Computed values

| compound | symmetry | system | method | remark | result | experiment |
|---|---|---|---|---|---|---|
| matlockite-type BaFCl | P4/nmm | - | DFT-HSE06 | - | calculated band gap 6.8 eV | - |
| tetragonal In5Sb4Bi | I-4m2 | - | DFT-PBE | without LO-TO splitting | highest zone-center phonon frequency 168 cm-1 | - |
| orthorhombic Ga4Te3S | Cmmm | - | DFT-r2SCAN | doubtful: it includes the strain energy of another functional's geometry | formation energy -0.3 eV/atom | - |
| tetragonal Sc2S2Se | I-4m2 | P = 3 GPa | WC | - | volume 23 Å³/atom | - |
| trigonal Ga2Al4PAs5 | P3m1 | +2.4% [0001]/[1-100] shear strain | PBEsol+D3(BJ) | - | calculated smallest direct gap 1.121 eV | - |
| cubic lanthanum cobalt silicide LaCo4Si12 | Im-3 | - | DFT-PBE | - | largest spin moment on one atom 0.000 μB | - |
| trigonal magnesium cadmium zinc oxide MgCd2ZnO4 | P3m1 | (10-10) plane strained biaxially by -2.4% | SevenNet-l3i5 (machine-learned potential) | - | energy relative to the unstrained cell 7.163 meV/atom; mean in-plane stress, positive in tension -3.221 GPa | - |
| monoclinic cadmium nickel chloride CdNiCl4 | C2/m | uniaxially strained by +1.2% along [010] | rVV10 | - | lattice constant a 11.55 Å; lattice constant b 3.714 Å; lattice constant c 6.466 Å; density 3.825 g/cm³; mean distance to the nearest neighbour 2.481 Å; shortest distance from Cl to its first shell of neighbours 2.428 Å | - |
| rhombohedral tin phosphide SnP3 | R-3m | uniaxially strained by +4.5% along [0001] | DFT-r2SCAN | - | calculated band gap 0.0 eV | - |
| Sb2O2ClBr | - | sheet, uniaxial strain of +4.8% in the sheet plane, transverse to the shortest primitive vector, no Poisson relaxation | DFT-PBEsol | - | mean distance to the nearest neighbour 2.375 Å; height between the outermost atoms 5.529 Å; shortest distance from O to its first shell of neighbours 2.113 Å; longest distance from O to its first shell of neighbours 2.525 Å | - |
| CuRuRhNiAl4 | Pmm2 | +0.75% shear strain between [100] and [010] | DFT-PBEsol | - | density of states within about 0.2 eV of the Fermi level 0.457 states/eV per atom; energy relative to the unstrained cell 0.282 meV/atom; shear stress 0.941 GPa | - |
| fluorite-type SrCl2 | Fm-3m | +2.25% shear strain between [110] and [001] | DFT-PBE | - | calculated band gap 5.2 eV | unstrained SrCl2 (Fm-3m): band gap = 7.5 eV (Cl K and L2) |